{"formula": "In2Ga3P4As", "sg": "Cm", "case": "at 2 GPa", "xc": "DFT (PBEsol)", "calculated bandgap [eV]": 0.93}
{"formula": "Ta5Mn4Ir", "sg": "P4/mmm", "xc": "hybrid DFT (HSE06)", "calculated bandgap [eV]": 0.00}
{"formula": "Sn3Sc6Te11Se", "sg": "Cm", "xc": "HSEsol", "calculated bandgap [eV]": 0.76}
{"formula": "Mg4Ge3Se5Te2", "sg": "R3m", "case": "biaxial ε_∥ = -3%, (0001) plane", "xc": "SCAN0", "calculated bandgap [eV]": 1.37}
{"formula": "C5H13Cl3N2Mn", "sg": "P21", "xc": "DFT (LDA)", "calculated bandgap [eV]": 2.17}
{"formula": "Sc3Y2Ga2N7", "sg": "R3m", "case": "at 12 GPa", "xc": "hybrid DFT (HSE06)", "calculated bandgap [eV]": 1.28}
{"formula": "MgGeO3", "sg": "P21/m", "case": "+3% strain along the [010] axis, no transverse cell relaxation", "experiment": "unstrained MgGeO3 (Pbca): optical gap 5.68 eV (polycrystal, 295 K, diffuse reflectance)", "xc": "SCAN0", "calculated bandgap [eV]": 5.94}
{"formula": "Pb4Cd4Se2Te3S3", "sg": "Pm", "xc": "DFT (PBEsol)", "remark": "doubtful: the cells may differ in a second way, such as a distortion that only some of them made, so their differences needn't come from the stated change", "calculated bandgap [eV]": 0.54}